Relaxed structures from a DFT study of interstitial Ru in InSb (F-43m)

They can include metastable forms and reference structures, such as a clean host or a free molecule. Learned potentials proposed many of the starting structures, and made any amorphous part.

A periodic cell (In27RuSb27, atomic moments summing to 1.5 μB), relaxed in r2SCAN+rVV10 with forces of up to 0.10 eV/Å left:
55
Lattice="9.7811 0 -9.7811 0 9.7811 -9.7811 9.7811 9.7811 0" pbc="T T T"
Sb 14.637 14.794 -18.051
Sb 17.735 17.937 -18.145
Sb 11.356 11.419 -17.962
In 9.794 6.93 -16.292
In 13 9.821 -16.324
In 15.945 12.99 -16.232
Sb 17.832 14.765 -14.818
Sb 14.591 18.008 -14.773
Sb 8.13 11.427 -14.713
Sb 11.376 14.655 -14.698
Sb 11.541 8.189 -14.548
Sb 14.617 11.265 -14.524
In 19.5 13.142 -13.165
In 9.778 9.828 -13.082
In 13.044 13.073 -13.058
In 16.219 16.41 -13.126
Sb 11.354 4.926 -11.464
Sb 8.108 8.213 -11.47
Sb 11.585 11.271 -11.473
Sb 4.813 11.499 -11.492
Sb 17.896 11.501 -11.494
Sb 14.639 14.754 -11.455
Sb 11.338 18.011 -11.505
Sb 8.028 14.819 -11.447
Sb 14.926 7.899 -11.171
In 9.87 13.009 -10.164
In 6.435 9.857 -9.877
In 12.969 16.404 -9.867
In 12.975 3.303 -9.801
In 9.734 6.569 -9.839
In 13.184 9.653 -9.762
In 19.489 9.84 -9.845
In 16.262 13.099 -9.836
Ru 6.612 16.123 -9.683
Sb 8.07 11.569 -8.268
Sb 11.272 14.766 -8.256
Sb 8.117 4.932 -8.201
Sb 4.846 8.209 -8.203
Sb 11.339 8.201 -8.191
Sb 14.615 11.507 -8.189
In 8.149 14.662 -8.159
In 9.735 3.282 -6.569
In 12.954 6.542 -6.56
In 6.48 6.564 -6.577
In 16.273 9.843 -6.601
In 9.71 9.917 -6.622
In 12.931 13.142 -6.594
Sb 4.849 4.928 -4.958
Sb 8.13 8.211 -4.989
Sb 11.351 11.482 -4.964
In 6.504 3.311 -3.319
In 9.741 6.564 -3.348
In 12.991 9.852 -3.335
In 3.39 6.532 -3.142
In 6.542 9.644 -3.145

A periodic cell (In27RuSb27, charge -2), relaxed in r2SCAN+rVV10:
55
Lattice="9.7811 0 -9.7811 0 9.7811 -9.7811 9.7811 9.7811 0" pbc="T T T"
Sb 14.693 14.72 -18.165
Sb 17.743 17.93 -18.125
Sb 11.324 11.409 -17.941
In 9.796 6.882 -16.3
In 12.999 9.839 -16.303
In 16.025 12.981 -16.303
Sb 17.826 14.775 -14.797
Sb 14.611 17.997 -14.766
Sb 8.153 11.432 -14.725
Sb 11.369 14.752 -14.693
Sb 11.525 8.184 -14.564
Sb 14.621 11.35 -14.562
In 9.799 9.838 -13.08
In 13.034 13.134 -13.08
In 19.463 13.156 -13.145
In 16.24 16.38 -13.103
In 16.23 9.668 -12.953
In 13.185 6.569 -12.928
Sb 11.384 4.915 -11.476
Sb 8.12 8.22 -11.473
Sb 4.78 11.441 -11.511
Sb 11.565 11.351 -11.479
Sb 17.894 11.453 -11.495
Sb 11.349 17.983 -11.48
Sb 7.842 14.806 -11.372
Sb 14.674 14.754 -11.436
Sb 14.941 7.892 -11.173
In 9.791 13.032 -10.101
In 9.764 6.57 -9.85
In 6.448 9.851 -9.861
In 12.959 3.249 -9.798
In 3.245 6.598 -9.843
In 13.179 9.678 -9.831
In 19.486 9.817 -9.83
In 16.279 13.065 -9.829
Ru 6.572 16.198 -9.653
Sb 8.094 11.504 -8.265
Sb 11.308 14.792 -8.275
Sb 8.118 4.946 -8.202
Sb 4.849 8.229 -8.18
Sb 11.395 8.196 -8.203
Sb 14.627 11.47 -8.183
In 8.162 14.728 -8.154
In 13.054 6.513 -6.635
In 16.299 9.838 -6.597
In 9.713 9.856 -6.625
In 12.949 13.168 -6.641
In 9.755 3.32 -6.549
In 6.481 6.574 -6.55
Sb 11.327 11.514 -4.995
Sb 4.851 4.912 -4.941
Sb 8.126 8.221 -4.941
In 12.931 9.836 -3.384
In 6.494 3.259 -3.319
In 9.645 6.542 -3.246

A periodic cell (In27RuSb27, charge +1, atomic moments summing to 0.8 μB), relaxed in r2SCAN+rVV10:
55
Lattice="9.7811 0 -9.7811 0 9.7811 -9.7811 9.7811 9.7811 0" pbc="T T T"
Sb 14.667 14.761 -18.134
Sb 17.762 17.941 -18.105
Sb 11.369 11.429 -17.946
In 9.828 6.927 -16.254
In 13.014 9.819 -16.324
In 15.96 12.999 -16.239
Sb 17.837 14.767 -14.805
Sb 14.606 18 -14.78
Sb 8.16 11.43 -14.724
Sb 11.383 14.703 -14.716
Sb 11.569 8.203 -14.524
Sb 14.6 11.294 -14.528
In 19.505 13.129 -13.17
In 9.777 9.822 -13.072
In 13.026 13.105 -13.067
In 16.222 16.412 -13.115
Sb 11.345 4.926 -11.474
Sb 8.108 8.213 -11.466
Sb 11.575 11.293 -11.485
Sb 4.805 11.446 -11.514
Sb 17.889 11.507 -11.485
Sb 14.633 14.761 -11.456
Sb 11.32 17.996 -11.49
Sb 7.977 14.747 -11.421
Sb 14.939 7.898 -11.165
In 9.863 12.991 -10.113
In 12.96 3.265 -9.86
In 6.441 9.853 -9.869
In 12.974 16.407 -9.862
In 9.725 6.559 -9.844
In 13.169 9.674 -9.772
In 19.502 9.869 -9.848
In 16.256 13.116 -9.84
Ru 6.645 16.145 -9.677
Sb 8.112 4.934 -8.201
Sb 4.847 8.208 -8.201
Sb 11.33 8.204 -8.213
Sb 14.613 11.51 -8.202
Sb 8.068 11.555 -8.243
Sb 11.284 14.769 -8.245
In 8.181 14.682 -8.115
In 9.747 3.31 -6.572
In 6.469 6.556 -6.585
In 12.989 6.578 -6.616
In 9.706 9.898 -6.604
In 16.254 9.879 -6.588
In 12.928 13.13 -6.588
Sb 4.843 4.921 -4.963
Sb 8.103 8.199 -4.981
Sb 11.348 11.467 -4.967
In 6.469 3.267 -3.355
In 12.963 9.817 -3.353
In 9.701 6.574 -3.322
In 6.538 9.681 -3.157
In 3.402 6.519 -3.133

A periodic cell (In27RuSb27, charge +2), relaxed in r2SCAN+rVV10:
55
Lattice="9.7811 0 -9.7811 0 9.7811 -9.7811 9.7811 9.7811 0" pbc="T T T"
Sb 17.757 17.9 -18.122
Sb 11.367 11.42 -17.959
Sb 14.665 14.808 -18.041
In 9.826 6.877 -16.258
In 13.016 9.816 -16.34
In 15.974 13.002 -16.199
Sb 17.843 14.765 -14.789
Sb 8.136 11.419 -14.722
Sb 11.38 14.65 -14.717
Sb 14.598 17.997 -14.738
Sb 11.543 8.214 -14.552
Sb 14.599 11.272 -14.53
In 19.506 13.119 -13.161
In 9.76 9.82 -13.073
In 13.04 13.084 -13.057
In 16.227 16.401 -13.097
Sb 11.326 4.939 -11.467
Sb 8.102 8.217 -11.46
Sb 11.57 11.276 -11.49
Sb 4.827 11.501 -11.483
Sb 17.869 11.496 -11.493
Sb 14.634 14.749 -11.456
Sb 11.356 17.998 -11.497
Sb 8.057 14.81 -11.427
Sb 14.914 7.863 -11.188
In 9.897 13.004 -10.115
In 6.435 9.857 -9.874
In 19.509 9.862 -9.895
In 12.991 16.4 -9.863
In 12.963 3.321 -9.846
In 9.71 6.568 -9.834
In 13.154 9.655 -9.77
In 16.256 13.111 -9.839
Ru 6.629 16.137 -9.683
Sb 8.063 11.564 -8.252
Sb 8.11 4.926 -8.206
Sb 4.852 8.211 -8.209
Sb 11.315 8.205 -8.203
Sb 14.606 11.496 -8.221
Sb 11.302 14.767 -8.244
In 8.174 14.631 -8.137
In 9.726 3.286 -6.585
In 6.48 6.564 -6.603
In 12.938 6.611 -6.552
In 9.713 9.928 -6.604
In 16.207 9.857 -6.586
In 12.936 13.12 -6.586
Sb 4.848 4.938 -4.983
Sb 8.113 8.205 -5.001
Sb 11.358 11.473 -4.955
In 9.762 6.611 -3.377
In 6.471 3.319 -3.346
In 12.992 9.867 -3.323
In 3.36 6.503 -3.172
In 6.541 9.655 -3.167

A periodic cell (In27RuSb27, charge -2), relaxed in r2SCAN+rVV10:
55
Lattice="9.7811 0 -9.7811 0 9.7811 -9.7811 9.7811 9.7811 0" pbc="T T T"
Ru 16.332 16.173 -19.389
Sb 14.663 14.702 -18.12
Sb 17.739 17.926 -18.135
Sb 11.308 11.403 -17.942
In 9.802 6.901 -16.313
In 12.979 9.826 -16.309
In 16 12.957 -16.284
Sb 17.834 14.763 -14.816
Sb 14.616 18 -14.778
Sb 8.149 11.437 -14.709
Sb 11.364 14.724 -14.677
Sb 14.616 11.31 -14.556
Sb 11.523 8.176 -14.55
In 9.796 9.834 -13.073
In 13.037 13.103 -13.078
In 19.474 13.157 -13.149
In 16.241 16.377 -13.124
In 13.203 6.577 -12.911
Sb 11.389 4.918 -11.474
Sb 8.111 8.213 -11.473
Sb 11.569 11.335 -11.467
Sb 4.785 11.461 -11.506
Sb 17.885 11.463 -11.508
Sb 14.667 14.751 -11.451
Sb 11.343 18.001 -11.497
Sb 7.841 14.86 -11.369
Sb 14.967 7.891 -11.152
In 9.785 13.05 -10.138
In 9.765 6.571 -9.853
In 6.439 9.852 -9.861
In 13.006 16.382 -9.866
In 12.947 3.245 -9.786
In 13.205 9.681 -9.815
In 19.471 9.822 -9.839
In 16.275 13.072 -9.834
Sb 8.094 11.523 -8.28
Sb 11.292 14.795 -8.279
Sb 8.12 4.945 -8.207
Sb 4.835 8.221 -8.191
Sb 11.411 8.188 -8.208
Sb 14.63 11.489 -8.17
In 8.147 14.703 -8.141
In 9.738 9.879 -6.654
In 13.036 6.498 -6.601
In 6.482 6.58 -6.561
In 16.315 9.842 -6.601
In 12.946 13.191 -6.63
In 9.747 3.316 -6.547
Sb 8.151 8.229 -4.981
Sb 11.341 11.516 -4.992
Sb 4.864 4.926 -4.933
In 12.957 9.842 -3.381
In 6.51 3.28 -3.301
In 9.649 6.551 -3.265
In 6.476 9.636 -3.184

A periodic cell (In64RuSb64, charge +2), relaxed in r2SCAN+rVV10:
129
Lattice="-13.0415 0 13.0415 0 13.0415 13.0415 -13.0415 13.0415 0" pbc="T T T"
In -6.519 6.505 0.022
In -9.776 9.77 0.018
In -6.514 3.241 3.282
In -0.01 3.263 3.26
In -9.768 6.506 3.274
In -3.272 6.492 3.283
In -13.025 9.768 3.267
In -6.52 9.76 3.273
In -16.287 13.013 3.284
Sb -4.881 4.86 4.915
Sb -8.137 8.129 4.906
Sb -11.385 11.407 4.894
Sb -14.641 14.648 4.93
In -9.761 3.241 6.529
In -13.021 6.505 6.524
In -6.511 6.495 6.531
In -0.031 6.536 6.545
In -16.246 9.773 6.541
In -9.77 9.76 6.523
In -3.272 9.779 6.549
In -19.547 13.015 6.537
In -13.041 12.977 6.543
In -16.299 16.27 6.542
In -10.073 16.194 6.671
Sb -8.129 11.401 8.133
Sb -8.127 4.86 8.162
Sb -11.393 8.13 8.157
Sb -4.874 8.109 8.167
Sb -14.633 11.365 8.207
Sb -17.907 14.626 8.177
Sb -14.645 17.876 8.175
Sb -11.474 14.482 8.34
In -9.76 6.491 9.772
In -12.995 9.73 9.835
In -19.542 9.773 9.84
In -6.493 9.779 9.768
In -0.011 9.798 9.803
In -22.796 13.012 9.799
In -16.276 13.005 9.809
In -3.259 13.041 9.784
In -19.541 16.27 9.785
In -16.28 19.543 9.803
In -9.805 19.582 9.776
In -16.181 6.444 9.903
In -9.708 12.911 9.908
In -13.04 16.271 9.854
Sb -11.402 4.88 11.408
Sb -8.141 8.137 11.398
Sb -4.886 11.408 11.41
Sb -21.152 14.649 11.444
Sb -8.134 14.687 11.421
Sb -17.908 17.876 11.438
Sb -11.39 17.928 11.425
Sb -14.659 21.178 11.424
Sb -14.566 8.1 11.52
Sb -11.357 11.287 11.526
Sb -17.878 11.366 11.453
Sb -14.629 14.6 11.456
In -9.777 3.264 13.035
In -6.497 6.535 13.011
In -3.239 9.797 13.031
In -19.54 12.979 13.046
In -6.497 13.046 13.041
In -0.005 13.034 13.037
In -16.23 16.272 13.046
In -16.249 9.731 13.09
In -12.994 12.97 13.09
In -9.772 16.296 13.065
In -3.267 16.268 13.052
In -13.027 19.556 13.059
In -12.91 6.489 13.175
In -9.757 9.62 13.179
Sb -17.742 14.483 14.613
Sb -14.68 4.881 14.682
Sb -17.928 8.131 14.692
Sb -14.555 11.285 14.728
Sb -21.19 11.408 14.7
Sb -8.157 11.409 14.666
Sb -4.878 14.646 14.709
Sb -24.466 14.691 14.658
Sb -11.399 14.66 14.687
Sb -14.661 17.929 14.697
Sb -8.138 17.915 14.694
Sb -21.245 18.018 14.733
Sb -17.93 21.202 14.651
Sb -11.396 21.179 14.688
Sb -14.656 24.444 14.686
Sb -11.111 7.823 14.969
In -19.412 16.192 16.017
In -12.9 9.618 16.327
In -6.525 9.783 16.268
In -9.765 13.04 16.32
In -22.848 13.067 16.279
In -13.021 16.296 16.313
In -16.312 19.582 16.282
In -16.174 12.911 16.378
Ru -22.655 19.351 16.471
Sb -21.307 21.11 17.816
Sb -14.684 8.138 17.941
Sb -11.418 11.409 17.929
Sb -21.212 14.752 17.914
Sb -11.39 17.915 17.946
Sb -24.395 18.018 17.877
Sb -17.997 17.953 17.916
Sb -14.659 21.17 17.936
Sb -17.95 11.402 17.954
Sb -8.131 14.648 17.953
Sb -14.662 14.687 17.953
In -21.119 17.831 18.009
Sb -17.928 24.4 17.964
In -9.813 9.782 19.56
In -13.04 13.046 19.59
In -19.568 13.088 19.558
In -16.338 16.306 19.564
In -19.465 19.865 19.666
Sb -21.213 17.953 21.131
Sb -14.674 11.409 21.199
Sb -11.373 14.645 21.209
Sb -17.928 14.669 21.198
Sb -14.655 17.906 21.183
Sb -24.474 21.202 21.196
Sb -21.16 24.399 21.198
Sb -17.756 21.239 21.369
In -19.563 16.306 22.788
In -13.03 16.268 22.818
Sb -14.672 14.664 24.454
Sb -17.944 17.907 24.47
Sb -21.189 21.171 24.467
Sb -24.44 24.445 24.469

A periodic cell (In64RuSb64, charge +1, atomic moments summing to 0.7 μB), relaxed in r2SCAN+rVV10:
129
Lattice="-13.0415 0 13.0415 0 13.0415 13.0415 -13.0415 13.0415 0" pbc="T T T"
In -6.511 6.513 0.021
In -9.77 9.774 0.014
In -6.503 3.248 3.284
In -9.764 6.512 3.278
In -3.248 6.492 3.278
In -13.029 9.773 3.272
In -6.511 9.764 3.273
In -16.281 13.011 3.29
In -13.057 16.264 3.253
Sb -4.871 4.871 4.916
Sb -8.132 8.137 4.91
Sb -11.384 11.409 4.898
Sb -14.648 14.641 4.933
In -9.756 3.248 6.539
In -13.022 6.512 6.532
In -6.506 6.501 6.536
In -9.769 9.764 6.531
In -3.26 9.774 6.541
In -16.281 16.284 6.544
In -16.236 9.782 6.555
In -19.53 13.035 6.551
In -13.036 12.985 6.551
In -10.081 16.201 6.63
Sb -8.127 11.404 8.142
Sb -8.123 4.869 8.171
Sb -11.388 8.132 8.168
Sb -4.869 8.119 8.17
Sb -14.62 11.373 8.219
Sb -17.891 14.65 8.185
Sb -14.622 17.906 8.156
Sb -11.466 14.504 8.335
In -9.763 6.49 9.794
In -12.99 9.735 9.849
In -6.499 9.772 9.781
In -0.009 9.78 9.778
In -22.79 13.011 9.803
In -16.268 13.015 9.816
In -3.262 13.043 9.781
In -19.533 16.281 9.798
In -13.039 16.289 9.845
In -16.28 19.539 9.801
In -16.166 6.444 9.918
In -19.525 9.783 9.851
In -9.709 12.927 9.905
Sb -11.405 4.872 11.421
Sb -8.145 8.142 11.417
Sb -4.89 11.415 11.41
Sb -21.142 14.637 11.431
Sb -8.129 14.699 11.421
Sb -11.387 17.944 11.422
Sb -14.664 21.183 11.42
Sb -14.55 8.095 11.533
Sb -11.352 11.304 11.532
Sb -17.862 11.373 11.467
Sb -14.627 14.625 11.456
Sb -17.924 17.905 11.459
In -3.266 9.777 13.034
In -6.495 13.057 13.048
In -22.82 16.259 13.02
In -16.237 16.289 13.045
In -13.06 26.043 13.023
In -16.23 9.735 13.096
In -19.528 12.987 13.052
In -12.992 12.991 13.091
In -9.769 16.31 13.062
In -3.26 16.275 13.057
In -19.601 19.547 13.071
In -13.027 19.568 13.059
In -12.879 6.508 13.201
In -9.755 9.642 13.195
Sb -17.742 14.503 14.621
Sb -24.482 14.654 14.638
Sb -14.663 4.876 14.675
Sb -17.916 8.133 14.694
Sb -14.544 11.301 14.735
Sb -21.185 11.41 14.7
Sb -8.139 11.423 14.68
Sb -11.392 14.677 14.693
Sb -4.868 14.65 14.712
Sb -14.663 17.943 14.699
Sb -8.131 17.923 14.696
Sb -21.329 17.962 14.735
Sb -17.967 21.208 14.662
Sb -11.392 21.188 14.691
Sb -14.673 24.426 14.68
Sb -11.102 7.85 14.973
In -19.446 16.195 16.012
In -12.879 9.636 16.328
In -6.519 9.807 16.32
In -9.759 13.05 16.325
In -22.843 13.07 16.282
In -13.022 16.31 16.316
In -16.328 19.596 16.279
In -16.172 12.925 16.377
Ru -22.633 19.383 16.48
Sb -24.389 17.979 17.786
Sb -14.665 8.144 17.936
Sb -11.404 11.424 17.946
Sb -21.21 14.758 17.915
Sb -18.009 17.964 17.913
Sb -21.287 21.161 17.852
Sb -14.663 21.172 17.94
Sb -17.942 11.406 17.955
Sb -14.661 14.701 17.959
Sb -8.122 14.659 17.961
In -21.106 17.894 18.024
Sb -11.387 17.923 17.954
Sb -17.907 24.423 17.981
In -13.012 6.511 19.524
In -9.762 9.816 19.572
In -19.575 13.087 19.552
In -13.034 13.058 19.59
In -16.349 16.32 19.559
In -19.451 19.911 19.681
Sb -21.217 17.964 21.119
Sb -14.673 11.416 21.194
Sb -17.934 14.672 21.192
Sb -11.369 14.65 21.217
Sb -14.655 17.905 21.185
Sb -24.463 21.213 21.159
Sb -21.139 24.426 21.222
Sb -17.732 21.247 21.393
In -19.568 16.319 22.777
In -13.024 16.275 22.825
In -22.85 19.599 22.799
Sb -14.673 14.663 24.452
Sb -17.943 17.906 24.469
Sb -21.185 21.172 24.462
Sb -24.444 24.428 24.452

A periodic cell (In64RuSb64, charge +2), relaxed in r2SCAN+rVV10:
129
Lattice="-13.0415 0 13.0415 0 13.0415 13.0415 -13.0415 13.0415 0" pbc="T T T"
In -6.519 6.505 0.029
In -9.772 9.76 0.022
In -0.018 3.252 3.239
In -6.51 3.238 3.284
In -9.762 6.499 3.282
In -3.264 6.494 3.284
In -13.021 9.761 3.271
In -6.516 9.756 3.276
In -16.281 13.01 3.29
Sb -4.879 4.859 4.914
Sb -8.133 8.124 4.908
Sb -11.383 11.396 4.897
Sb -14.639 14.657 4.928
In -9.76 3.239 6.533
In -13.014 6.505 6.525
In -6.507 6.492 6.537
In -16.246 9.773 6.532
In -9.767 9.754 6.526
In -19.547 13.023 6.538
In -13.04 12.98 6.532
In -16.294 16.276 6.543
In -3.272 9.769 6.551
In -10.065 16.163 6.651
Sb -8.131 11.396 8.138
Sb -8.128 4.859 8.164
Sb -11.391 8.129 8.158
Sb -4.87 8.105 8.174
Sb -14.644 11.377 8.191
Sb -17.907 14.635 8.175
Sb -14.634 17.89 8.159
Sb -11.474 14.479 8.339
In -9.759 6.494 9.779
In -13.008 9.74 9.812
In -19.553 9.773 9.839
In -6.494 9.769 9.772
In -22.797 13.01 9.803
In -16.279 13.013 9.804
In -3.243 13.021 9.802
In -19.542 16.275 9.792
In -13.037 16.288 9.841
In -16.276 19.528 9.807
In -13.046 22.826 9.802
In -16.179 6.441 9.908
In -9.706 12.913 9.911
Sb -11.416 4.891 11.403
Sb -8.155 8.149 11.403
Sb -17.892 11.377 11.438
Sb -4.886 11.401 11.419
Sb -14.643 14.624 11.44
Sb -21.16 14.659 11.447
Sb -8.13 14.685 11.426
Sb -17.924 17.891 11.448
Sb -11.385 17.922 11.426
Sb -14.654 21.172 11.427
Sb -14.567 8.119 11.516
Sb -11.387 11.301 11.513
In -9.808 3.259 13.028
In -6.522 6.541 13.029
In -19.551 12.981 13.043
In -6.496 13.046 13.049
In -16.244 16.287 13.046
In -16.278 22.827 13.036
In -13.046 26.063 13.037
In -16.272 9.74 13.076
In -13.007 13.002 13.077
In -9.77 16.292 13.07
In -3.273 16.271 13.052
In -13.022 19.553 13.061
In -12.915 6.508 13.169
In -9.779 9.645 13.167
Sb -17.748 14.483 14.61
Sb -14.678 4.889 14.67
Sb -17.926 8.129 14.692
Sb -14.571 11.302 14.696
Sb -21.186 11.396 14.698
Sb -8.155 11.409 14.665
Sb -4.871 14.644 14.712
Sb -24.464 14.673 14.662
Sb -11.394 14.655 14.69
Sb -14.656 17.922 14.697
Sb -8.136 17.909 14.696
Sb -21.279 18.013 14.746
Sb -17.931 21.2 14.658
Sb -11.39 21.168 14.694
Sb -14.653 24.436 14.69
Sb -11.116 7.85 14.972
In -19.436 16.17 16.018
In -12.92 9.646 16.306
In -6.517 9.791 16.273
In -9.764 13.028 16.322
In -22.837 13.052 16.287
In -13.016 16.292 16.315
In -16.312 19.576 16.287
In -16.176 12.914 16.374
Ru -22.647 19.391 16.486
Sb -24.384 17.998 17.85
Sb -14.681 8.148 17.932
Sb -11.422 11.411 17.93
Sb -21.206 14.731 17.92
Sb -17.998 17.948 17.918
Sb -11.388 17.91 17.948
Sb -21.261 21.128 17.856
Sb -14.657 21.163 17.938
Sb -17.945 11.396 17.954
Sb -8.133 14.646 17.951
Sb -14.659 14.684 17.953
In -21.113 17.843 18.018
Sb -17.925 24.411 17.968
In -13.053 6.535 19.559
In -9.811 9.787 19.558
In -13.038 13.047 19.59
In -19.556 13.074 19.569
In -16.338 16.298 19.564
In -19.432 19.845 19.69
Sb -21.209 17.948 21.127
Sb -14.666 11.401 21.2
Sb -11.373 14.646 21.213
Sb -17.917 14.658 21.209
Sb -14.659 17.911 21.177
Sb -24.467 21.198 21.191
Sb -21.16 24.408 21.198
Sb -17.747 21.251 21.379
In -19.561 16.299 22.786
In -13.035 16.271 22.812
In -22.84 19.578 22.813
Sb -14.665 14.666 24.462
Sb -17.949 17.91 24.468
Sb -21.188 21.162 24.468
Sb -24.435 24.433 24.472

A periodic cell (In64RuSb64, atomic moments summing to 1.5 μB), relaxed in r2SCAN+rVV10:
129
Lattice="-13.0415 0 13.0415 0 13.0415 13.0415 -13.0415 13.0415 0" pbc="T T T"
In -6.517 6.512 0.015
In -9.773 9.775 0.009
In -6.505 3.243 3.285
In -9.765 6.509 3.275
In -3.241 6.497 3.282
In -13.033 9.774 3.268
In -6.514 9.767 3.27
In -16.288 13.01 3.293
In -13.053 16.294 3.297
Sb -4.869 4.865 4.914
Sb -8.132 8.134 4.908
Sb -11.389 11.409 4.891
Sb -14.657 14.637 4.928
In -9.755 3.243 6.538
In -13.026 6.513 6.525
In -6.503 6.495 6.538
In -16.251 9.778 6.544
In -9.773 9.766 6.526
In -3.264 9.769 6.537
In -19.54 13.017 6.546
In -13.05 12.981 6.545
In -13.05 19.52 6.525
In -10.115 16.192 6.632
In -16.291 16.268 6.55
Sb -8.127 11.409 8.13
Sb -8.125 4.864 8.173
Sb -11.39 8.129 8.162
Sb -4.867 8.117 8.171
Sb -14.635 11.364 8.206
Sb -17.906 14.632 8.181
Sb -14.652 17.886 8.18
Sb -11.47 14.48 8.338
In -13.025 3.245 9.78
In -9.758 6.497 9.799
In -12.999 9.735 9.837
In -19.538 9.779 9.838
In -6.502 9.771 9.771
In -0.001 9.787 9.784
In -22.786 13.013 9.802
In -16.275 13.008 9.81
In -19.534 16.269 9.798
In -13.044 16.273 9.843
In -16.279 19.528 9.805
In -16.18 6.453 9.905
In -9.715 12.913 9.909
Sb -11.402 4.875 11.419
Sb -8.129 8.143 11.412
Sb -4.888 11.416 11.406
Sb -21.156 14.643 11.436
Sb -8.128 14.693 11.412
Sb -17.903 17.889 11.435
Sb -11.391 17.933 11.415
Sb -14.663 21.189 11.417
Sb -14.556 8.097 11.528
Sb -11.356 11.284 11.53
Sb -17.877 11.366 11.453
Sb -14.628 14.605 11.454
In -3.255 9.786 13.037
In -19.536 12.985 13.04
In -6.505 13.05 13.048
In -0.002 13.039 13.04
In -22.79 16.299 13.04
In -16.238 16.275 13.039
In -19.56 19.525 13.033
In -16.245 9.737 13.088
In -12.995 12.975 13.089
In -9.773 16.299 13.057
In -3.266 16.281 13.055
In -13.032 19.561 13.052
In -12.893 6.505 13.194
In -9.764 9.617 13.197
Sb -17.741 14.483 14.616
Sb -17.959 21.212 14.645
Sb -14.667 4.869 14.679
Sb -17.921 8.128 14.693
Sb -14.55 11.285 14.729
Sb -21.19 11.409 14.696
Sb -8.137 11.409 14.671
Sb -4.872 14.648 14.705
Sb -24.474 14.699 14.654
Sb -11.392 14.661 14.69
Sb -14.667 17.934 14.694
Sb -8.134 17.916 14.692
Sb -21.278 18.015 14.702
Sb -11.396 21.182 14.686
Sb -14.663 24.445 14.677
Sb -11.123 7.851 14.959
In -19.448 16.199 15.968
In -12.882 9.619 16.322
In -9.763 13.023 16.32
In -22.85 13.077 16.275
In -13.024 16.301 16.31
In -16.339 19.591 16.273
In -19.57 22.824 16.323
In -16.17 12.916 16.37
Ru -22.659 19.379 16.47
Sb -24.426 18.008 17.846
Sb -21.295 21.16 17.827
Sb -11.409 11.41 17.95
Sb -21.222 14.766 17.9
Sb -11.389 17.917 17.949
Sb -18.028 17.965 17.9
Sb -14.669 21.168 17.931
Sb -14.665 8.139 17.952
Sb -17.947 11.408 17.956
Sb -8.129 14.647 17.953
Sb -14.666 14.696 17.958
In -21.148 17.873 17.979
Sb -17.915 24.418 17.967
In -19.582 13.102 19.539
In -16.36 16.329 19.542
In -13.03 13.054 19.583
In -22.798 22.823 19.556
In -19.474 19.904 19.654
Sb -21.228 17.962 21.096
Sb -14.673 11.416 21.193
Sb -17.935 14.678 21.188
Sb -11.374 14.651 21.217
Sb -14.664 17.909 21.176
Sb -24.478 21.209 21.163
Sb -21.157 24.417 21.214
Sb -17.755 21.24 21.371
In -16.302 13.044 22.821
In -19.584 16.328 22.763
In -22.853 19.59 22.787
Sb -14.673 14.67 24.449
Sb -17.95 17.907 24.46
Sb -21.194 21.168 24.456
Sb -24.446 24.445 24.462
